Computed values

Crystal	Symmetry	System	Functional	Remark	Result	experiment
ordered Zr₀.₅Ti₀.₅CoSi₂	Pm	under biaxial strain of +2% in the (100) plane	GGA-PBEsol	-	atomic volume 13.6 Å^3/atom	-
In2B2P3As	Pmm2	-0.75% biaxial strain in the (100) plane	GGA-PBEsol	doubtful	density of electronic states g(E) within roughly 0.2 eV on either side of the Fermi level 0.061 states/eV per atom	-
TaSnS8	P422	-	PET-OMat-S (machine-learned potential)	-	lowest optical phonon frequency at Γ (imaginary shown as negative) 45.53 1/cm	-
ZnHgCdS₃	P3m1	-	Stillinger-Weber (force field)	-	lowest optical phonon frequency at Γ (imaginary shown as negative) 62.79 1/cm	-
Na6SbBi	P-6m2	-	r²SCAN	without LO-TO splitting	highest optical phonon frequency at Γ 199 1/cm	-
bixbyite divanadium trioxide	-	-	GGA-PBE	-	largest local magnetic moment (spin contribution) 1.962 Bohr magnetons	ordered moment 0.4 μB (cubic bixbyite, for V, 4 K, neutron powder diffraction)
ScGaY₂As₄	P3m1	P = 3 GPa	B3PW91	doubtful: the step to a band edge, which was taken from another method's bands, may not hold here	theoretical Eg (direct) 0.821 eV	-
Sn₂C₃Si₃	Pm	-	GGA-PBE	-	atomic volume 17.3 Å^3/atom	-